Calculated properties

| crystal | symmetry | system | theory | remark | result | observed |
|---|---|---|---|---|---|---|
| MoAl12 | #204 | - | GGA-PBE | - | density of states within about 0.4 eV of the Fermi level 0.320 states/eV per atom | - |
| cubic trivanadium silicide | - | in the unit cell of V3Ge | GGA-PBEsol | without LO-TO splitting | highest zone-center phonon 329 cm-1 | - |
| ordered WS1.2Se0.8 | #8 | under biaxial strain of -1.6% in the (001) plane | GFN1-xTB (tight binding) | - | hole mass (harmonic mean over directions) 0.632 m_e; energy relative to the unstrained cell 3.883 meV/atom; mean in-plane stress, positive in tension -2.325 GPa | - |
| ZrS2 (zirconium disulphide) | - | 2D sheet | GGA-PBE | - | electron affinity 5.28 eV | - |
| ScSbSeTe2 | P21/m | -4.5% biaxial strain in the (001) plane | GW (G0W0 from PBE) | - | computed band gap 1.34 eV | - |
| Nb3Co3SnGeSi2 | Pm | - | r²SCAN | - | formation energy -0.23 eV/atom | - |
| ordered PtNiGe0.5Si1.5 | #6 | under uniaxial strain of +1% in the [010] direction | GGA-PBEsol | - | density of states within about 0.2 eV of the Fermi level 0.239 states/eV per atom; energy relative to the unstrained cell 0.591 meV/atom; uniaxial stress, positive in tension 1.379 GPa | - |
| ordered Zr0.8Ti0.2N | #12 | +3% (001) biaxial strain, out-of-plane dimension fixed | GGA-PBEsol | - | computed band gap 0.00 eV | - |
| Cs2O (dicesium oxide) | #166 | under biaxial strain of -2% in the (0001) plane | GGA-PBE | doubtful | mean electronic relative permittivity 4.689 | - |
| BaCd2PAs | #99 | - | GGA-PBE | - | hole mass (harmonic mean over directions) 0.333 m_e; elastic constant C11 78.98 GPa; elastic constant C12 14.40 GPa; elastic constant C13 24.81 GPa; elastic constant C33 61.56 GPa | - |
| Hg4Zn4S7Se | P3m1 | -3% uniaxial strain along [0001] | HSE06 | - | computed band gap 1.17 eV | - |
| ordered Sn0.125Si0.875C | #156 | - | GGA-PBE | - | hole mass (harmonic mean over directions) 0.618 m_e | - |
| ordered ZnS0.5Se0.5 | #160 | under uniaxial strain of +0.75% in the [1-100] direction | GGA-PBE | - | volume 21.8 Å³/atom | - |
| PtNiGeSi | #31 | applied [100]–[010] shear of +1.5% | GGA-PBEsol | - | mean distance to the nearest neighbour 2.363 Å; shortest distance from Si to its first shell of neighbours 2.330 Å; longest distance from Si to its first shell of neighbours 2.856 Å | - |
| ordered GeS0.5Se0.5 | #9 | - | GLLB-SC | - | hole mass (harmonic mean over directions) 0.455 m_e | - |
| Al3NPAs | P3m1 | - | r2SCAN+D3(BJ) | doubtful: it includes the strain energy of another functional's geometry | formation energy -0.61 eV/atom | - |
| Pb2CGe | #115 | - | PBE+D3(BJ) | - | formation energy 1.06 eV/atom | - |
| KZnSb | #186 | - | PET-OMat-S (machine-learned potential) | - | volume 36.3 Å³/atom | KZnSb (P63/mmc): volume 31.24 Å³/atom (diffraction) |
| TiGe | #129 | in the unit cell of TiCu | LDA | - | density of states at the Fermi level 1.050 states/eV per atom; mean Fermi velocity 3.532 10⁵ m/s | - |
| ordered Ga0.4Al0.6As | #119 | under biaxial strain of +1.6% in the (001) plane | revPBE+D3(BJ) | - | volume 22.7 Å³/atom | - |
| InGaAlAs3 | #156 | - | PET-MAD-S 1.6 (machine-learned potential) | - | volume 24.7 Å³/atom | - |
| WSTe | #160 | applied [0001]–[1-100] shear of +1.5% | PBE0@PBE | - | computed band gap 1.50 eV | - |
| TiSi (titanium monosilicide) | #65 | under uniaxial strain of +1.6% in the [001] direction | LDA | - | lowest optical phonon at the zone centre (negative if imaginary) 125.9 cm⁻¹ | - |
| ordered MoS0.25Se1.25Te0.5 | #156 | P3m1 atomic arrangement with 4% mixed pairs | PBE+D3(BJ) | - | density 7.233 g/cm³; mean distance to the nearest neighbour 2.542 Å; lattice constant a 3.313 Å; lattice constant c 25.74 Å | - |
| SiC (carborundum) | #25 | - | GFN1-xTB (tight binding) | without LO-TO splitting | highest zone-center phonon 800 cm-1 | SiC (3-layer polytype, F-43m): highest zone-centre phonon 795 cm⁻¹ (Raman) |
| gamma-gallium monoselenide | - | +1.5% (0001) biaxial strain, out-of-plane dimension fixed | MACE-MPA-0+D3(BJ) (machine-learned potential) | - | energy relative to the unstrained cell 3.853 meV/atom; mean in-plane stress, positive in tension 1.608 GPa | - |
| Bi2Te3 (dibismuth tritelluride) | #166 | under biaxial strain of +1.5% in the (0001) plane | GW (G0W0 from PBEsol) | - | computed band gap 0.37 eV | unstrained Bi2Te3 (R-3m): band gap 0.13 eV (298 K) |
| CoNi2Sn6 | Immm | - | vdW-DF-cx | - | density of states within about 0.2 eV of the Fermi level 0.406 states/eV per atom | - |
| Cs2HgSe | Fm-3m | - | r²SCAN | - | shear modulus (Hill average) 8.03 GPa; Young's modulus (Hill average) 20.57 GPa; elastic constant C11 21.90 GPa; elastic constant C12 12.55 GPa; elastic constant C44 11.53 GPa | - |
| Fe2Ga | #65 | pressure: 12 GPa | GGA-PBEsol | - | longest distance from Ga to its first shell of neighbours 2.600 Å; change in volume -5.957 % | - |
| Ba4Co6SeO16 | #42 | - | r²SCAN | - | magnetic moment 0.00 μB/atom | - |
| ZrSeTe | - | 2D sheet | LDA (VWN) | - | density of states within about 0.2 eV of the Fermi level 0.230 states/eV per atom | - |